Calculations on RuScBa₂O₆ in Fm3̄m with r2SCAN meta-GGA (remark: not the ground state) yield a density of states within about 0.4 eV of the Fermi level of 0.058 states/eV per atom, a spin polarisation near the Fermi level of 63.44 % and a largest spin moment on one atom of 1.988 μB. In the lab, it shows an ordered moment of 2.04 μB (for Ru, 3 K, neutron powder diffraction).
Calculations on Ga₃CoY₄ in Pmm2 with HSE06 hybrid DFT yield a density of states within about 0.4 eV of the Fermi level of 0.703 states/eV per atom.
With DFT-LDA, we obtain for Au substituting for Pt (site 1 of 4) in Pt9Zn2Sn in P4/mmm (1 in 18) a density of states within about 0.4 eV of the Fermi level of 0.661 states/eV per atom.
With AM05, we obtain for Y6AsSb5 in C2/m a density of states within about 0.4 eV of the Fermi level of 0.166 states/eV per atom.
Calculations on CaSr₃Ba₃ in P6₃/m with r²SCAN+rVV10+SOC yield a density of states within about 0.4 eV of the Fermi level of 1.476 states/eV per atom.
With GGA-PBEsol, we obtain for Pd on the Ge site (PdGe) in D019 Fe₃Ge (1/6 substitution) a density of states within about 0.4 eV of the Fermi level of 0.899 states/eV per atom, a spin polarisation near the Fermi level of -7.51 %, a net spin moment of the cell of 38.13 μB and a largest spin moment on one atom of 2.144 μB.
Calculations on neutral antisite Se on the S sublattice (SeS) (next to 1 Ta and 2 W) in W₃TaS₄Se₄ in Imm2 (24-atom host supercell) with GFN1-xTB (tight binding) (remark: doubtful: the cells may differ in a second way, such as a distortion that only some of them made, so their differences needn't come from the stated change) yield a density of states within about 0.4 eV of the Fermi level of 0.252 states/eV per atom.
Calculations on Mn on the Ni site (MnNi) in ZnCuNiSr in R3m (1/8 substitution) with GGA-PBEsol yield a density of states within about 0.4 eV of the Fermi level of 0.530 states/eV per atom, a spin polarisation near the Fermi level of -6.78 %, a net spin moment of the cell of 3.682 μB and a largest spin moment on one atom of 3.438 μB.
With HISS, we obtain for a neutral Al-on-Hf antisite in HfAlC2 in P4/mmm (32-atom cell) a density of states within about 0.4 eV of the Fermi level of 0.423 states/eV per atom.
With r2SCAN meta-GGA, we obtain for a neutral Zr monovacancy (VZr) in Ti₁₂Zr₆O in R3̄m (38-atom host supercell) a density of states within about 0.4 eV of the Fermi level of 1.097 states/eV per atom.
With HSE06 hybrid DFT, we obtain for neutral antisite Cu on the Ag sublattice (CuAg) in Cu₄AgCa in F4̄3m (24-atom host supercell) a density of states within about 0.4 eV of the Fermi level of 0.323 states/eV per atom.
With r2SCAN meta-GGA, we obtain for a neutral P interstitial in In2BPAs2 in Imm2 (30-atom cell) a density of states within about 0.4 eV of the Fermi level of 0.102 states/eV per atom.
With rev-vdW-DF2, we obtain for SnGaRu₂Sc₄ in R3̄m a density of states within about 0.4 eV of the Fermi level of 0.524 states/eV per atom.
With HSE12, we obtain for neutral antisite Sr on the Ca sublattice (SrCa) in PtCa₃Sr in Pm3̄m (40-atom host supercell) a density of states within about 0.4 eV of the Fermi level of 0.524 states/eV per atom.
With r²SCAN+D3(BJ), we obtain for Rh on the Pt site (RhPt) (site 1 of 2) in Pt₃TiTe₈ in P3̄m1 (1/12 substitution) a density of states within about 0.4 eV of the Fermi level of 0.465 states/eV per atom.
Calculations on PtAgF6 in P-31c with GGA-PBEsol yield a density of states within about 0.4 eV of the Fermi level of 0.790 states/eV per atom, a shear modulus (Hill average) of 6.79 GPa, a Young's modulus (Hill average) of 18.95 GPa, an elastic constant C11 of 41.65 GPa, an elastic constant C12 of 20.08 GPa and an elastic constant C13 of 25.29 GPa.
With r²SCAN+SOC, we obtain for a neutral Pt monovacancy (VPt) in GaPtCa in P6̄m2 (36-atom host supercell) a density of states within about 0.4 eV of the Fermi level of 0.534 states/eV per atom.
With r2SCAN meta-GGA, we obtain for Ga on the Al site (GaAl) (next to 12 Al) in Al₅Cu₂ in R3̄m (1/35 substitution) a density of states within about 0.4 eV of the Fermi level of 0.327 states/eV per atom.
With r2SCAN meta-GGA, we obtain for Hf on the Sc site (HfSc) (14-fold site) in Ga₂InRuSc₄ in R3̄m (1/16 substitution) a density of states within about 0.4 eV of the Fermi level of 0.429 states/eV per atom.
Calculations on Ag₂GeSbS₄ in Pmn2₁ with optPBE-vdW yield a density of states within about 0.4 eV of the Fermi level of 0.134 states/eV per atom.
Calculations on a neutral Hf vacancy (site 2 of 4) in Hf4NbCN4 in R3m (30-atom cell) with GGA-PBEsol (remark: doubtful: it relaxed to a cell whose proportions differ from the given one's by over 8%) yield a density of states within about 0.4 eV of the Fermi level of 0.221 states/eV per atom.
With GGA-PBEsol, we obtain for neutral antisite Al on the Co sublattice (AlCo) in Al₃Co₂RhHf₃ in P31m (27-atom host supercell) a density of states within about 0.4 eV of the Fermi level of 0.570 states/eV per atom.
With DFT-LDA, we obtain for a neutral S monovacancy (VS) (next to 3 Zr) in MoZrS₂Te₂ in P3m1 (24-atom host supercell) a density of states within about 0.4 eV of the Fermi level of 0.420 states/eV per atom.
Calculations on As on the Si site (AsSi) (6-fold site) in Nb₁₀Si₇ in P3̄1m (1/14 substitution) with HSE06 hybrid DFT yield a density of states within about 0.4 eV of the Fermi level of 0.396 states/eV per atom.